Calculated properties

Compound & Space group & Functional & Remark & Result & measured \\
\hline
Mn2FeNi & P4mm & PET-OMat-S (machine-learned potential) & - & elastic constant C44 126.9 GPa; Poisson's ratio (Hill average) 0.214; longitudinal speed of sound in a polycrystal 5.007 km/s; transverse speed of sound in a polycrystal 3.019 km/s; elastic Debye temperature 444.9 K & - \\
Ca2TiSnO6 & P4/mmm & rigid-ion Morse (force field) & - & elastic constant C44 97.09 GPa; highest zone-centre vibration of the computed cell 861.1 cm⁻¹ & - \\
Ti3Mo3Al2C4 & P3m1 & PET-OMAD-S (machine-learned potential) & - & elastic constant C44 144.3 GPa; Poisson's ratio (Hill average) 0.237 & - \\
Al10 Mo1 W1 & P312, #149 & PET-OMat-S (machine-learned potential) & - & elastic constant C44 111.0 GPa; Poisson's ratio (Hill average) 0.214 & - \\
C2 Si1 Ta1 & P3m1, #156 & PET-MAD-S 1.6 (machine-learned potential) & - & elastic constant C44 77.55 GPa; Poisson's ratio (Hill average) 0.285 & - \\
chalcopyrite CdGeAs2 & - & r2SCAN & - & elastic constant C44 42.33 GPa; Poisson's ratio (Hill average) 0.284; longitudinal speed of sound in a polycrystal 4.322 km/s; transverse speed of sound in a polycrystal 2.374 km/s; elastic Debye temperature 268.5 K & C44 42.1 GPa (chalcopyrite, single crystal, 290 K, ultrasonic wave velocity), Poisson's ratio 0.315, longitudinal speed of sound 3.78 km/s, Debye temperature 240.9 K (chalcopyrite, calorimetric, extrapolated to 0 K) \\
N3 Ti1 V1 Zr1 & P3m1, #156 & PET-OMat-S (machine-learned potential) & - & elastic constant C44 165.4 GPa; Poisson's ratio (Hill average) 0.279 & - \\
Ga1 In1 Sb2 & P3m1, #156 & PBEsol & doubtful & elastic constant C44 19.37 GPa; Poisson's ratio (Hill average) 0.278; Vickers hardness (empirical estimate) 3.620 GPa; longitudinal speed of sound in a polycrystal 3.720 km/s; transverse speed of sound in a polycrystal 2.064 km/s; elastic Debye temperature 216.6 K & - \\
Au1 In1 Pd1 Sn1 & P3m1, #156 & PET-MAD-S 1.6 (machine-learned potential) & - & elastic constant C44 44.29 GPa; Poisson's ratio (Hill average) 0.379 & - \\
ScYO3 & R32 & PBEsol & - & elastic constant C44 73.05 GPa; Poisson's ratio (Hill average) 0.310; longitudinal speed of sound in a polycrystal 7.431 km/s; transverse speed of sound in a polycrystal 3.902 km/s; elastic Debye temperature 554.7 K & - \\
Cd1 Mg8 O10 Zn1 & R-3m, #166 & SevenNet-l3i5 (machine-learned potential) & - & elastic constant C44 72.09 GPa; highest zone-centre vibration of the computed cell 611.0 cm⁻¹ & - \\
Al2 N1 P1 & R3m, #160 & PBEsol & - & elastic constant C44 45.67 GPa & - \\